DFT results

Q: What does r2SCAN give for orthorhombic Ta3AlC (Cmcm, no. 63) (remark: without LO-TO splitting)?
A: The highest optical phonon frequency at Γ is 689 1/cm.

Task: estimate the PBEsol result for orthorhombic magnesium germanium nitride (Pna2_1, no. 33) (remark: without LO-TO splitting).
Answer: highest optical phonon frequency at Γ 772 1/cm

Experiment gives K2TeS3 (P21/c) a highest zone-centre phonon of 371 cm⁻¹ (far-infrared spectroscopy).
Q: What does PET-OMAD-S (machine-learned potential) give for monoclinic potassium trithiotellurite (K2TeS3) (Cc, no. 9) (remark: without LO-TO splitting)?
A: The highest optical phonon frequency at Γ is 344 1/cm.

Task: estimate the SG4 result for AlB4P3As2 (R3m) (at 3 GPa) (remark: without LO-TO splitting).
Answer: highest optical phonon frequency at Γ 780 1/cm

Q: What does EAM (force field) give for tetragonal TiPd4 (I4/m, no. 87) (remark: without LO-TO splitting)?
A: The highest optical phonon frequency at Γ is 245 1/cm.

Q: What does HSE06 give for CaFe2Si2 (I4/mmm) (remark: doubtful; without LO-TO splitting)?
A: The highest optical phonon frequency at Γ is 368 1/cm.

Q: What does optB88-vdW give for SrZnAsI (R-3m) (remark: without LO-TO splitting)?
A: The highest optical phonon frequency at Γ is 199 1/cm.

Q: What does r2SCAN give for tetragonal AgCu5 (P4/mmm, no. 123) (P = 20 GPa) (remark: without LO-TO splitting)?
A: The highest optical phonon frequency at Γ is 304 1/cm.